## GaB5N6 (P-62m), (11-20) plane strained biaxially by -2.4%, remaining dimensions unchanged
SCAN results
calculated minimum direct energy gap: 4.419 eV

## MoReSe4 (P-6m2), at 3 GPa
r²SCAN+rVV10 results
DOS within ~0.2 eV of EF: 0.567 states/eV per atom

## Li2AuSn (F-43m), -1.2% biaxial strain in the (111) plane
rev-vdW-DF2 results
DOS within ~0.2 eV of EF: 0.253 states/eV per atom
⟨vF⟩: 10.55 10⁵ m/s
elastic strain energy: 2.203 meV/atom
mean in-plane normal stress in the tension-positive convention: -1.631 GPa

## Ti2SrBaO6 (P4/mmm), 33% unlike-species pairs, P4/mmm ordering
LAK results
remark: doubtful: it includes the strain energy of another functional's geometry
energy per atom referenced to the Fm-3m atomic arrangement: -8.293 meV/atom

## TiZrBa2O6 (P4/mmm), +4.5% strain along the [001] axis, no transverse cell relaxation
LDA results
mean distance to the closest neighbouring atom: 2.150 Å
d_min(Ti–first shell): 1.828 Å
distance from Ti to its farthest first-shell neighbor: 2.175 Å

## Al4Sb3N (P-43m)
PET-OMat-S (machine-learned potential) results
minimum optical phonon frequency ω_min at the Γ point (imaginary modes negative): 80.76 cm^-1

## Cu7KO4 (C2/m)
SevenNet-l3i5 (machine-learned potential) results
volume: 14.8 A^3/atom

## ZrC (Fm-3m), on the lattice of TaC
PET-OMat-S (machine-learned potential) results
isotropic shear modulus μ (Hill approximation): 234.7 GPa
isotropic Young's modulus in the Voigt–Reuss–Hill (VRH) scheme: 585.9 GPa
elastic stiffness coefficient c11: 834.0 GPa
elastic stiffness coefficient c12: 164.5 GPa
elastic stiffness coefficient c44: 184.5 GPa
Poisson's ratio νH in the Hill approximation: 0.248
experimental value: unstrained ZrC (Fm-3m): shear modulus 162 GPa, C11 470 GPa (roughly, at room temperature, from phonon dispersion curves), C12 100 GPa (roughly, at room temperature, from phonon dispersion curves), C44 160 GPa (roughly, at room temperature, from phonon dispersion curves); unstrained ZrC (cubic, Fm-3m): Young's modulus 390 GPa (300 to 700 K), Poisson's ratio 0.196 (polycrystal, 293 K)

## FeSi-type RuSi, (001) plane strained biaxially by +1.5%, remaining dimensions unchanged
PBEsol results
mean distance to the closest neighbouring atom: 2.390 Å
d_min(Ru–first shell): 2.390 Å
distance from Ru to its farthest first-shell neighbor: 2.906 Å

## TiZr2HfN4 (Pmm2), +1.5% uniaxial strain parallel to [100]
PBE results
a-axis lattice constant: 3.234 Å
unit cell dimension b: 4.504 Å
lattice parameter c: 6.338 Å
density: 8.361 g/cm³
mean distance to the closest neighbouring atom: 2.229 Å
d_min(Ti–first shell): 2.200 Å

## AlTiLaScO6 (R3)
r²SCAN results
net magnetization: 0.10 μB/atom

## PdPt3 (R-3m)
MACE-MPA-0 (machine-learned potential) results
remark: without LO-TO splitting
maximum zone-center phonon frequency (no LO-TO splitting): 195 cm^-1

## MgTiO3 (R3m)
PBE results
density: 3.308 g/cm³
mean distance to the closest neighbouring atom: 1.875 Å
a-axis lattice constant: 5.435 Å
lattice parameter c: 7.074 Å
Mg-site bond length averaged over the 12 nearest neighbours: 2.724 Å
experimental value: MgTiO3 (rhombohedral, R-3): density 3.84 g/cm³

## Cs4I3Br (Im-3m), at 6 GPa
PBE results
minimum optical phonon frequency ω_min at the Γ point (imaginary modes negative): 38.23 cm^-1
average electronic part of the relative permittivity: 3.863
isotropically averaged refractive index n(λ → ∞): 1.966
optical birefringence (extraordinary minus ordinary): 0.000

## KNi2Se2 (I4/mmm)
PET-MAD-S 1.6 (machine-learned potential) results
minimum optical phonon frequency ω_min at the Γ point (imaginary modes negative): -33.94 cm^-1

## AlGaAg2O4 (P-6m2)
PBE results
a-axis lattice constant: 2.976 Å
lattice parameter c: 24.93 Å
density: 6.535 g/cm³
mean distance to the closest neighbouring atom: 2.019 Å

## Zn2MnLa (P4/mmm), AFM stacking of FM (110) layers
PW91 results
net magnetization: 0.00 μB/atom

## TiHfO4 (Pc), +1.5% strain along the [001] axis, no transverse cell relaxation
HSE06 results
calculated electronic band gap: 4.76 eV
experimental value: TiHfO4 (orthorhombic, Pbcn): optical gap 3.42 eV (film, as deposited, indirect allowed transition, XPS Hf:Ti 0.48:0.52, optical absorption)

## Nb3Zr2N5 (R-3m)
MACE-MPA-0 (machine-learned potential) results
B0: 294 GPa

## KYZr2O6 (Amm2)
SevenNet-0 (machine-learned potential) results
volume: 14.7 A^3/atom

## Ga3NAs2 (P3m1)
PBE results
DOS within ~0.2 eV of EF: 0.097 states/eV per atom

## Ti2ZrPb3O9 (Pm)
PBE results
enthalpy of formation: -2.51 eV/atom

## AlGaSb2 (P-4m2)
PBEsol results
minimum optical phonon frequency ω_min at the Γ point (imaginary modes negative): 55.81 cm^-1

## Cu3Au-type InPt3
PBE results
volume: 16.6 A^3/atom
experimental value: volume 15.86 Å³/atom (diffraction)